Calculated properties

Cd2Zn2Te3Se (C2) | r²SCANh | theoretical bandgap energy 1.83 eV
Ru2CuAl3 (P-3m1) | r2SCAN meta-GGA | theoretical bandgap energy 0.00 eV
RbGe3As3 (Pnma) | HSE06 hybrid DFT | theoretical bandgap energy 1.58 eV
BeInGaSe4 (I-4) | DD-r²SCANH with spin-orbit coupling | theoretical bandgap energy 2.73 eV
LiHgBr3 (Pnma) | HSE06 hybrid DFT | theoretical bandgap energy 3.12 eV
LiNiVO4 (P4322) | r²SCAN+U | theoretical bandgap energy 2.74 eV
LiOH·H2O (C2/m) | HSE06 hybrid DFT | theoretical bandgap energy 6.62 eV
alpha-Al2O3 (R-3c) | HSE06 hybrid DFT | theoretical bandgap energy 8.14 eV [measured: band gap = 8.8 eV (α (sapphire))]
MoSeS (P-3m1) | HSE06+D3 | theoretical bandgap energy 1.01 eV [measured: MoSeS (P3m1): optical gap = 1.68 eV (film, 1 layer, photoluminescence)]
CdSe (P3221) | vdW-DF-cx | theoretical bandgap energy 0.46 eV [measured: CdSe (hexagonal, P63mc): band gap = 1.7 eV]
CdMnGa4Se8 (P-4) | HSE06 hybrid DFT | theoretical bandgap energy 2.54 eV
Ca4ZnSe5 (R3m) | HSEsol | theoretical bandgap energy 2.42 eV
HfNF (P21/c) | r2SCAN meta-GGA | theoretical bandgap energy 2.92 eV
zinc-blende MgTe | G0W0 with spin-orbit coupling | theoretical bandgap energy 3.92 eV [measured: band gap = 3.5 eV (quoted in the Experimental column of Table 1)]
GaS2 (P-1) | r²SCAN+rVV10 | theoretical bandgap energy 1.40 eV
HgFe2O4 (Fd-3m) | r²SCAN+U | theoretical bandgap energy 1.41 eV